First-principles data

B2 CoGa (space group Pm-3m) was studied in r2SCAN, where its density of states within about 0.2 eV of the Fermi level equals 0.615 states/eV per atom and its mean Fermi velocity equals 2.506 10⁵ m/s.

BaCu3O4 (space group Cmmm) was studied in BEEF-vdW, where its net moment equals 0.10 μB per atom.

In the lab, ZnCO3 (R-3c) at ambient pressure shows a highest zone-centre phonon of 1408 cm⁻¹ (powder, Raman). smithsonite (ZnCO3) (space group R-3c, #167) (pressure: 3 GPa) was studied in r2SCAN (remark: without LO-TO splitting), where its top optical phonon equals 1431 cm⁻¹.

Mg2CdZnTe4 (space group R3m) was studied in HSE06, where its computed band gap equals 0.00 eV.

Within r2SCAN, Cd2GeSiSb4 (space group I-4) (at 3 GPa) is found to have a lattice constant a of 6.265 Å, a lattice constant c of 11.95 Å, a density of 5.752 g/cm³, a mean distance to the nearest neighbour of 2.615 Å and a mean distance from the Sb site to its 4 nearest neighbours of 2.675 Å.

Cs2LiAlCl6 (space group Fm-3m, #225) (+2.25% (111) biaxial strain, out-of-plane dimension fixed) was studied in HSE06, where its lowest optical phonon at the zone centre (negative if imaginary) equals -106.4 cm⁻¹.

Ca2Al4SeS7 (space group Pm, #6) was studied in PET-OMAD-S (machine-learned potential), where its energy of formation equals -1.39 eV per atom.

Pb2AlNbO6 (space group P4/mmm, #123) was studied in HSE06 (remark: doubtful: it includes the strain energy of another functional's geometry), where its energy of formation equals -2.15 eV per atom.

NiV2O6 (space group C2/m, #12) was studied in MACE-MPA-0 (machine-learned potential), where its lowest optical phonon at the zone centre (negative if imaginary) equals 106.4 cm⁻¹.

Within HSE06+D3(BJ), BiAsTe (space group C2/m, #12) (pressure: 1 GPa) (remark: without LO-TO splitting) is found to have a top optical phonon of 231 cm⁻¹.

Within HSE06, Rh2ZnAl (space group Fm-3m, #225) (uniaxially strained by -1% along [001]) is found to have a lowest optical phonon at the zone centre (negative if imaginary) of 208.1 cm⁻¹.

Within r²SCAN+SOC, BaSr2Tl3S3Cl3 (space group Cm, #8) (biaxial ε∥ = -2%, (001) plane) is found to have a computed band gap of 3.01 eV.

Ru2PtAg (space group Pmmm, #47) was studied in r²SCAN-L, where its density of states within about 0.2 eV of the Fermi level equals 1.295 states/eV per atom and its mean Fermi velocity equals 3.024 10⁵ m/s.

ZrNi2P2 (space group I4/mmm) (-1% biaxial strain in the (100) plane) was studied in r2SCAN, where its volume equals 12.7 Å³ per atom.

Within LDA, CsKH2I4 (space group I422, #97) (remark: without LO-TO splitting) is found to have a top optical phonon of 950 cm⁻¹.

CaScLiS3 (space group C2/m) was studied in r2SCAN, where its lowest optical phonon at the zone centre (negative if imaginary) equals 97.20 cm⁻¹, its mean electronic relative permittivity equals 5.874 and its long-wavelength refractive index (mean over directions) equals 2.424.

Within HSE06, InAl3P2SbAs (space group Amm2, #38) (pressure: 6 GPa) is found to have a computed band gap of 0.32 eV.

Within PBEsol, NbCu2Al3 (space group P4/mmm, #123) is found to have an elastic constant C33 of 165.2 GPa, an elastic constant C44 of 90.21 GPa, a Drude plasma energy (mean over directions) of 5.243 eV, a Drude plasma energy (in the basal plane) of 5.210 eV, a Drude plasma energy (along c) of 5.310 eV and a resistivity times mean free path, ρλ (mean over directions) of 11.49 10⁻¹⁶ Ω m².

PbSn2Se3 (space group P-3m1, #164) was studied in PET-OMAD-S (machine-learned potential), where its shear modulus (Hill average) equals 22.38 GPa, its Young's modulus (Hill average) equals 58.12 GPa, its elastic constant C11 equals 77.77 GPa, its elastic constant C12 equals 25.19 GPa, its elastic constant C13 equals 41.25 GPa and its elastic constant C33 equals 61.76 GPa.

Within PET-OMat-S (machine-learned potential), Mg2SnTe3 (space group P-3m1) (remark: without LO-TO splitting) is found to have a top optical phonon of 244 cm⁻¹.

Sc2SiSe (space group R-3m) was studied in PBEsol, where its resistivity from phonons at 300 K (in the basal plane) equals 20.88 μΩ cm, its resistivity from phonons at 300 K (along c) equals 28.57 μΩ cm, its electron-phonon coupling constant λ equals 0.173 and its electrons' mean free path at 300 K equals 13.88 nm.

Within PBEsol, SrNiAlGe2 (space group I4mm, #107) (remark: without LO-TO splitting) is found to have a top optical phonon of 307 cm⁻¹.

Within PET-OMat-S (machine-learned potential), Ni2Cd3 (space group P-3m1) (on the lattice of Pd2Cd3) is found to have a lowest optical phonon at the zone centre (negative if imaginary) of 61.26 cm⁻¹.

Within r²SCAN+D3(BJ), C2BiO3 (space group C2/m, #12) (biaxial ε∥ = -2.4%, (100) plane) is found to have a volume of 13.4 Å³ per atom.

Ti2Rh (space group Fd-3m, #227) was studied in PET-OMat-S (machine-learned potential), where its energy of formation equals -0.07 eV per atom.

AlSbSiSe (space group P3m1, #156) was studied in SCAN+rVV10, where its volume equals 27.1 Å³ per atom.

stannite-type Cu2ZnGeSe4 (biaxial ε∥ = -2%, (001) plane) was studied in MACE-MPA-0 (machine-learned potential) (remark: without LO-TO splitting), where its top optical phonon equals 248 cm⁻¹.

ScIrGa (space group P-6m2) was studied in HSEsol+SOC, where its density of states within about 0.2 eV of the Fermi level equals 0.369 states/eV per atom and its mean Fermi velocity equals 6.332 10⁵ m/s.

GaCl3 (space group R-3, #148) (pressure: 3 GPa) was studied in HSE06+D3(BJ), where its computed smallest direct gap equals 5.447 eV.

NaInRuH6 (space group P312, #149) was studied in HSE06 (remark: doubtful), where its hole mass (harmonic mean over directions) equals 5.328 m_e.

LaFeMoC2 (space group I-4m2, #119) was studied in HSEsol, where its computed band gap equals 0.00 eV.

Within r²SCAN+SOC, TiVGe2Si2 (space group F222, #22) is found to have an energy of formation of -0.34 eV per atom.